DFT-r2SCAN run on AlTaO4 (space group C2/m), -2.25% uniaxial strain along [010] (remark: doubtful) finished: electron effective mass = 1.32 electron masses
DFT-r2SCAN run on CoPdSi2 (space group P21), +2.4% uniaxial strain along [100], other dimensions held finished: density of states within about 0.2 eV of the Fermi level = 0.410 states/eV per atom, energy relative to the unstrained cell = 5.354 meV/atom, uniaxial stress, positive in tension = 5.498 GPa
DFT-r2SCAN run on Ba2AsVO6 (space group Pm), on the lattice of Ba2SbVO6 (remark: doubtful: the k-mesh, or the interpolation on it, may be too coarse) finished: magnetic moment = 0.1 μB per atom
PBEsol+D3(BJ) run on ordered Ga0.5In0.5N (space group R-3m), -3.6% biaxial strain in the (0001) plane finished: computed smallest direct gap = 0.842 eV; vs measured: Ga0.5In0.5N (alloy, wurtzite, P63mc): band gap = 1.75 eV (film, 295 K, optical absorption)
DFT-PBE run on Zn2SnGeN4 (space group Pc) finished: formation energy = 0.0 eV per atom
DFT-PBEsol run on In4N3Cl3 (space group Cm) finished: volume = 21 Å³ per atom
DFT-PBEsol run on Li2TaNbO6 (space group R3), -1.6% biaxial strain in the (0001) plane finished: hole mass (harmonic mean over directions) = 1.986 m_e, energy relative to the unstrained cell = 4.187 meV/atom, mean in-plane stress, positive in tension = -3.869 GPa
DFT-PBEsol run on geikielite (MgTiO3) (space group R-3), at 3 GPa finished: computed band gap = 3.7 eV; vs measured: MgTiO3 (R-3) at ambient pressure: band gap = 3.7 eV (298 K)
DFT-PBEsol run on ZrNbCN (space group P4/mmm) finished: formation energy = -1.2 eV per atom
MACE-MPA-0 (machine-learned potential) run on ZrTiN2 (space group P4/mmm) finished: elastic constant C44 = 100.5 GPa, Poisson's ratio (Hill average) = 0.289, longitudinal speed of sound in a polycrystal = 8.215 km/s, transverse speed of sound in a polycrystal = 4.476 km/s, elastic Debye temperature = 665.8 K
DFT-PBEsol run on PtAg3 (space group Pm-3m) finished: mean Fermi velocity = 8.230 10⁵ m/s, shear modulus (Hill average) = 43.36 GPa, Young's modulus (Hill average) = 118.8 GPa, elastic constant C11 = 184.2 GPa, elastic constant C12 = 137.4 GPa, elastic constant C44 = 65.41 GPa
DFT-PBE run on Ti5NbC3N3 (space group P3m1) finished: formation energy = -1.3 eV per atom
DFT-PBE run on LiVS3 (space group R3c) finished: electron effective mass = 1.34 electron masses
DFT-PBEsol run on PbSrFeBiO6 (space group F-43m), at 4 GPa finished: magnetic moment = 0.3 μB per atom
PET-OMAD-S+D3(BJ) (machine-learned potential) run on HgZnS2 (space group P63mc), +2.25% uniaxial strain along [1-100] finished: volume = 22 Å³ per atom
DFT-PBE run on GeSiO4 (space group Cc), -1.6% biaxial strain in the (001) plane finished: energy relative to the unstrained cell = 2.182 meV/atom, mean in-plane stress, positive in tension = -1.100 GPa